At the PET-OMat-S (machine-learned potential) level, ordered Mg₀.₅Cd₀.₅Te (P3m1) shows a mean atomic volume of 35.4 A^3/atom.
At the WC level, ordered In₀.₅Ga₀.₅P₀.₇₅As₀.₂₅ (Pmm2) shows a mean atomic volume of 23.7 A^3/atom.
At the PBEsol level, HfZr₃CN₃ (P3m1) shows a mean atomic volume of 11.9 A^3/atom.
At the PBEsol level, ordered NiSi₀.₂₅Ge₀.₇₅ (Pmn2₁) (uniaxially strained by -3% along [001]) shows a mean atomic volume of 12.7 A^3/atom.
At the LDA level, bcc Fe (Im3̄m) shows a mean atomic volume of 10.6 A^3/atom. In the lab, it shows a volume of 11.78 Å³/atom (diffraction).
According to SevenNet-l3i5 (machine-learned potential), AuNi₉In₂ (Cmmm) (at a pressure of 6 GPa) has a mean atomic volume of 12.4 A^3/atom.
At the PBEsol level, MnP-type PdSi shows a mean atomic volume of 14.5 A^3/atom. When PdSi (Pnma) is measured, the volume is 14.51 Å³/atom (diffraction).
According to PBE, ordered Ge₀.₇₅Si₀.₂₅ (P3m1) has a mean atomic volume of 22.9 A^3/atom.
At the LDA level, Mo₂IrCu (Pmm2) shows a mean atomic volume of 13.7 A^3/atom.
According to PBE, Fe₂Ni₃ (P3̄m1) has a mean atomic volume of 11.3 A^3/atom.
At the PET-OMAD-S (machine-learned potential) level, ordered Cd₀.₈Zn₀.₂Te (Imm2) (-2% (001) biaxial strain) shows a mean atomic volume of 32.4 A^3/atom.
According to rSCAN, HfTaN₂ (P6̄m2) (at a pressure of 2 GPa) has a mean atomic volume of 10.9 A^3/atom.
At the PBEsol level, CsCaBr₃ (P6₃/mmc) shows a mean atomic volume of 36.3 A^3/atom.
According to PBE, CsCl-type RbI (Pm3̄m) has a mean atomic volume of 45.2 A^3/atom. Experimentally, RbI (Fm-3m) has a volume of 49.21 Å³/atom (diffraction).
At the PW91 level, Au₂In (P6₃/mmc) shows a mean atomic volume of 19.6 A^3/atom.
According to EAM (force field), Co₂NiAg (I4/mmm) has a mean atomic volume of 12.9 A^3/atom.